Simulation summary

At the SCAN+rVV10 level, hexagonal HgMg2O3 (space group No. 187) shows a volume of 13.4 Å³ per atom. According to DFT (r2SCAN), eta-Mn3N2 (space group I4/mmm) (-1.5% biaxial strain in the (001) plane) has a volume of 10.3 Å³ per atom. At the DFT (r2SCAN) level, monoclinic Au2KTe2Tl (space group No. 12) shows a volume of 30.9 Å³ per atom. At the DFT (r2SCAN) level, tetragonal Au4Si (space group No. 121) (-4.5% [110] uniaxial strain) shows a volume of 17.9 Å³ per atom. In the lab, Se2Si (Ibam) shows a volume of 28.25 Å³/atom (diffraction). According to r2SCAN+rVV10, orthorhombic Se2Si has a volume of 27.9 Å³ per atom. Measurements on La2O5Ti (Pnma) find a volume of 15.32 Å³/atom (diffraction). According to r2SCAN+rVV10, orthorhombic La2O5Ti (space group No. 63) has a volume of 16.3 Å³ per atom. At the HSE12 level, monoclinic Ag2AuRbS2 (space group No. 12) shows a volume of 31.0 Å³ per atom. At the PET-OMAD-S+D3(BJ) (machine-learned potential) level, trigonal CsKRb2Te2 (space group No. 164) shows a volume of 37.7 Å³ per atom. At the DFT-PBEsol level, Sr4Bi2O (space group I4/mmm) shows a volume of 30.7 Å³ per atom. At the HISS level, hexagonal ORa (space group No. 194) shows a volume of 22.3 Å³ per atom. At the r2SCAN+SOC level, hexagonal InMgN2V4 (space group No. 187) shows a volume of 12.9 Å³ per atom. According to DFT-PBEsol, trigonal Al2GeNi2 (space group No. 164) has a volume of 13.5 Å³ per atom. At the r2SCAN+D3(BJ) level, HfZrSn2S8 (space group Cm) shows a volume of 22.9 Å³ per atom. According to DFT (r2SCAN), rhombohedral As2Ga4InN3 (space group No. 160) has a volume of 16.4 Å³ per atom. At the OFR2 level, tetragonal AgGa2Sc (space group No. 123) shows a volume of 17.1 Å³ per atom. According to DFT-PBEsol, trigonal PbSeTeZn (space group No. 156) has a volume of 31.7 Å³ per atom. At the PET-OMAD-S+D3(BJ) (machine-learned potential) level, trigonal Al3InN6Sc2 (space group No. 164) shows a volume of 9.7 Å³ per atom. At the DFT-PBEsol level, rhombohedral Br6MgSn (space group No. 148) shows a volume of 28.0 Å³ per atom. According to DFT (r2SCAN), SnSi4 (space group R-3m) has a volume of 22.8 Å³ per atom. According to PET-OMat-S (machine-learned potential), HfZr4TiN6 (space group P4mm) has a volume of 11.7 Å³ per atom. According to DFT (r2SCAN), tetragonal Ga7NP6 (space group No. 119) has a volume of 18.8 Å³ per atom. At the PET-OMAD-S (machine-learned potential) level, orthorhombic NbWZr (space group No. 74) shows a volume of 18.8 Å³ per atom. At the DFT-PBEsol level, rhombohedral BaCu2Si (space group No. 166) shows a volume of 20.6 Å³ per atom. According to DFT (LDA), tetragonal GaIr2Zn (space group No. 123) has a volume of 13.3 Å³ per atom. According to DFT (r2SCAN), tetragonal AgIn3Sb2Te2 (space group No. 115) ((001)-plane biaxial strain: +2%) has a volume of 35.2 Å³ per atom. At the r2SCAN+D4 level, rhombohedral Ga3InSe2Te2 (space group No. 160) ((0001)-plane biaxial strain: +0.5%) shows a volume of 28.9 Å³ per atom. According to hybrid DFT (HSE06), BaCuSi (space group P63/mmc) has a volume of 25.6 Å³ per atom. According to DFT (r2SCAN), rhombohedral Al2MgO6Sn (space group No. 146) ((0001)-plane biaxial strain: +1.5%) has a volume of 9.9 Å³ per atom. According to DFT (r2SCAN), Ti6Sc2O (space group P-3m1) has a volume of 17.0 Å³ per atom. At the SG4 level, ZnLa3O (space group Pm-3m) shows a volume of 24.2 Å³ per atom. At the DFT-PBEsol level, orthorhombic BiO4Tl (space group No. 65) (remark: doubtful: the cells may differ in a second way, such as a distortion that only some of them made, so their differences needn't come from the stated change) shows a volume of 14.4 Å³ per atom. According to hybrid DFT (HSE06), tetragonal Ag4Cu2Ni (space group No. 139) has a volume of 16.2 Å³ per atom.